DFT results

Cd4 Mg1 Se2 Te3 (R3m, #160) / DFT-HSE06 / computed band gap 1.20 eV
lead sulfide (PbS2) (P63mc, #186) / HSE06+D3(BJ) / computed band gap 0.77 eV
Cd1 Cu2 S2 Se2 Sn1 (C2, #5), +1.5% biaxial strain in the (001) plane / DFT-PBEsol / computed band gap 0.00 eV
Ag2 I4 Te1 (I4/m, #87) / r2SCANh / computed band gap 2.34 eV
K1 S2 Sb1 (C2/c, #15) / DSH / computed band gap 2.83 eV [measured: band gap = 1.67 eV (polycrystal, 300 K, database entry flagged as not calculated)]
intermetallic Sc2PdAuAg2 (Amm2, #38) / BLYP / computed band gap 0.00 eV
intermetallic LaHfCu2 (P4/mmm, #123), on the lattice of LaHfRh2 / DFT-PBEsol / computed band gap 0.00 eV
CsRb4Cl5 (Immm) / DFT-HSE06 / computed band gap 6.09 eV
Ba2SrH3O3Br3 (R3), +1% uniaxial strain along [11-20] / DFT-r2SCAN / computed band gap 4.83 eV
ZrVMo (P3m1), on the lattice of ZrNbMo / DFT-HSE06 / computed band gap 0.00 eV
Br1 H1 S1 Tl2 (P21/m, #11), -2% uniaxial strain along [100] / DFT-HSE06 / computed band gap 2.41 eV
Ba2 Ge1 O4 (I4/mmm, #139), on the lattice of Ba2SnO4 / DFT (LDA) / computed band gap 1.93 eV
IrPdSi2 (Pmn21) / DFT-r2SCAN / computed band gap 0.00 eV
intermetallic Nb5Pb3 (Cmmm, #65) / DFT-r2SCAN / computed band gap 0.00 eV
barium calcium silver arsenide (BaCaAg2As2) (P-3m1, #164), -1% biaxial strain in the (11-20) plane / revPBE0+SOC / computed band gap 1.08 eV
calcium indium sulfide (Ca2In2S5) (P-3m1, #164), -1.6% biaxial strain in the (0001) plane / Hartree-Fock / computed band gap 8.31 eV
BaPtZnIn (R3m), +1.5% uniaxial strain along [0001], other dimensions held / DFT (LDA) / computed band gap 0.00 eV
O2 Se1 (Aea2, #41) / rVV10 / computed band gap 1.14 eV
SrH2SnO2BrCl (Cm) / DD-r2SCANH / computed band gap 4.82 eV
bismuth tungsten oxide (Bi2WO6) (Aea2, #41), -0.75% uniaxial strain along [010] / evGW0@r2SCAN / computed band gap 3.70 eV
InGaO3 (Cmc21), -0.75% uniaxial strain along [100] / DFT (LDA) / computed band gap 1.61 eV [measured: unstrained InGaO3 (β-Ga2O3 type, C2/m): band gap = 3.3 eV (approximate)]
Au2 K1 Rb1 S1 Se1 (Amm2, #38) / PBEsol+D3 / computed band gap 1.85 eV
F1 Nb1 O2 (Imma, #74) / DFT-HSE06 / computed band gap 3.43 eV [measured: F1 Nb1 O2 (alloy, Pm-3m): band gap = 3.29 eV (UV-vis diffuse reflectance)]
Cs4 S1 Se1 (R-3m, #166) / DFT (LDA) / computed band gap 1.60 eV